{"compound": "TiO2-II (001)", "system": "7.4 Å film", "experimental value": "TiO2 (P42/mnm): ionisation energy = 7.36 eV (single crystal, (001) face, photoelectron spectroscopy)", "method": "PBE", "IP [eV]": 6.63}
{"compound": "FePd", "space_group": "R-3m", "system": "(11-20) surface, 8.2 Å film", "method": "PBE", "surface energy per unit area [J m⁻²]": 1.65}
{"compound": "Hf2Si3C5", "space_group": "Cm, No. 8", "system": "vanadium on the hafnium site (site 1 of 2), 1 in 6", "method": "AM05", "remark": "doubtful: the moment doesn't fit the electron count, so bands are partly filled on this k-mesh", "cell spin magnetic moment [μB]": 0.750, "maximum spin magnetic moment on a single atom [μB]": 0.388}
{"compound": "Cd8Zn3HgS2Se10", "space_group": "P1, No. 1", "method": "PET-OMat-S+D3(BJ) (machine-learned potential)", "ΔHf [eV/atom]": -0.56}
{"compound": "In2AlN3", "space_group": "Cm, No. 8", "system": "neutral vacancy on the nitrogen sublattice (site 3 of 6), 24-atom cell, from the pure elements", "method": "PBEsol", "ΔEf [eV]": 2.96}
{"compound": "Mg16O15N", "space_group": "Im-3m, No. 229", "method": "PBEsol", "maximum spin magnetic moment on a single atom [μB]": 0.436}
{"compound": "ZnTe", "space_group": "F-43m", "system": "(110) surface, 6.6 Å film", "experimental value": "surface energy = 0.56 J/m² ((110) face, fracture energy, fracture experiments)", "method": "PBE", "surface energy per unit area [J m⁻²]": 0.27}
{"compound": "PdAuAl4", "space_group": "R-3m, No. 166", "method": "PET-OMAD-S (machine-learned potential)", "stiffness matrix element C44 [GPa]": 32.83}